sodium bromate in P213 by AM05 -> volume 15.6 Å³/atom; vs measured: volume 15.09 Å³/atom (diffraction)
Sr3Cu2Sc2O5S2 in I4/mmm by GGA-PBEsol -> volume 14.9 Å³/atom; vs measured: volume 15.42 Å³/atom (diffraction)
CsOs2O6 in Fd-3m by r2SCAN+D4 (remark: in its own antiferromagnetic order) -> net moment 0.00 μB/atom
chalcopyrite copper gallium telluride in I-42d by r2SCAN+rVV10 -> lattice constant a 6.002 Å, lattice constant c 11.954 Å; vs measured: a = 5.994, c = 11.91 Å (chalcopyrite)
Ag3CuS2 in I41/amd by BLYP (remark: it relaxed far from the starting structure) -> volume 23.3 Å³/atom; vs measured: volume 18.41 Å³/atom (diffraction)
brucite magnesium dihydroxide by vdW-DF-cx -> energy of formation -1.78 eV/atom; vs measured: formation enthalpy -924.54 kJ/mol (298.15 K)
CsCl-type TiFe by revTPSS -> energy of formation -0.43 eV/atom; vs measured: formation enthalpy -45 kJ/mol (298 K, solution calorimetry in liquid Al)
delafossite cuprous chromite by GGA-PBE (remark: without LO-TO splitting) -> top optical phonon 649 cm-1; vs measured: highest zone-centre phonon 703 cm⁻¹ (3-layer polytype, powder, Raman)
rock-salt YN in Fm-3m, on the r2SCAN structure by r2SCAN0 -> computed band gap 2.04 eV; vs measured: band gap 1.5 eV
lawrencite (iron(II) chloride) in R-3m by optB86b-vdW -> volume 20.4 Å³/atom; vs measured: volume 21.91 Å³/atom (diffraction)
α-sodium thiophosphate by r2SCAN+D3 (remark: the highest polar mode's) -> TO phonon at Γ 565 cm⁻¹
rock-salt nickel monoxide by r2SCAN0 -> isotropic shear modulus 119 GPa, isotropic Young's modulus 305 GPa, isotropic Poisson's ratio 0.276, elastic constant C11 422 GPa, elastic constant C12 129 GPa, elastic constant C13 129 GPa; vs measured: shear modulus 90.77 GPa (single crystal, 298 K), Young's modulus 231.9 GPa (single crystal, 298 K), Poisson's ratio 0.28 (single crystal, 298 K), C11 344.6 GPa (bunsenite, single crystal, 298 K), C12 125 GPa (NaCl-type, 296 K)
tetragonal bismuthyl bromide in P4/nmm by B3LYP (remark: it relaxed far from the starting structure) -> highest phonon at Γ with LO-TO splitting 519 cm⁻¹
rock-salt ZrN in Fm-3m by revPBE -> elastic constant C33 507 GPa, elastic constant C44 115 GPa, elastic constant C66 115 GPa; vs measured: C44 138 GPa (rock salt)
rock-salt KBr in Fm-3m by optB88-vdW -> energy of formation -1.87 eV/atom; vs measured: formation enthalpy -393.8 kJ/mol (B1, 298.15 K)
bütschliite K2Ca(CO3)2 by HSE -> computed band gap 6.17 eV
chalcopyrite cadmium germanium arsenide in I-42d by OFR2 -> elastic constant C33 82.2 GPa, elastic constant C44 40.8 GPa, elastic constant C66 39.0 GPa; vs measured: C33 86.6 GPa (single crystal), C44 42.1 GPa (chalcopyrite, single crystal, 290 K, ultrasonic wave velocity), C66 40.8 GPa (tetragonal, single crystal, 298 K)
Nowotny–Juza LiCdP, at the r2SCAN geometry by G0W0@r2SCAN, plus r2SCAN's shift by spin-orbit coupling -> computed band gap 1.43 eV; vs measured: band gap 1.3 eV (half-Heusler)
europium iron garnet (Eu3Fe5O12) by BLYP -> elastic constant C33 198 GPa, elastic constant C44 56.8 GPa, elastic constant C66 56.8 GPa; vs measured: C44 76.2 GPa (garnet)
orthorhombic bismuth trisulfide by r2SCAN+rVV10 -> isotropic shear modulus 19.1 GPa, isotropic Young's modulus 48.7 GPa, isotropic Poisson's ratio 0.276, elastic constant C11 43.3 GPa, elastic constant C12 22.8 GPa, elastic constant C13 18.9 GPa; vs measured: Young's modulus 41.5 GPa
SrSeO4 in P21/c by r2SCAN0 -> volume 14.3 Å³/atom; vs measured: volume 14.52 Å³/atom (diffraction)
Ta5Ge3 in I4/mcm by PBE+D3 -> lattice constant a 6.605 Å, lattice constant c 11.974 Å; vs measured: a = 6.599, c = 12.01 Å (α)
cristobalite-type boron phosphate in I-4 by r2SCANh -> computed least direct gap 9.52 eV
α-beryllium hydride by r²SCAN -> lattice constant a 4.102 Å, lattice constant b 8.953 Å, lattice constant c 7.635 Å; vs measured: a = 4.16, b = 9.082, c = 7.707 Å (diffraction, on the paper's own axes)